Calculated properties

Ru2RhNi2Co5 [R-3m] was studied in r²SCAN-L, where its net magnetic moment μ equals 1.5 Bohr magnetons per atom.
Within r²SCAN+D3(BJ), W3VS6Te2 [Imm2] is found to have a ΔHf of -0.8 eV atom⁻¹.
Within PBEsol, SrB2S4 [R-3] is found to have a directionally averaged hole effective mass (harmonic mean) of 1.652 m_0.
Within PBEsol, ordered Mg0.25Cd0.75Se0.5Te0.5 [Cmmm] is found to have a cell volume per atom of 25 Å3/atom.
Within PET-MAD-S 1.6 (machine-learned potential), tantalum metal [Cccm] is found to have a cell volume per atom of 18 Å3/atom. When Ta (P-421m) is measured, the volume is 18.44 Å³/atom (295 K, diffraction).
Li2CaPbCl6 [R3] (uniaxial strain ∥ [0001]: +3%, transverse dimensions constant) was studied in r²SCAN-L (remark: doubtful), where its directionally averaged hole effective mass (harmonic mean) equals 2.914 m_0.
Within r2SCAN, BeCu2GeSe4 [I-4] is found to have a ΔHf of -0.5 eV atom⁻¹.
Within PBEsol+DMFT, Ti6O [P-31m] (-2.4% (11-20) biaxial strain) is found to have a max. long-lived d moment (PM state) of 0.114 μB, a largest unscreened (instantaneous) d-shell local moment of 1.650 μB and a quasiparticle mass enhancement of 1.230.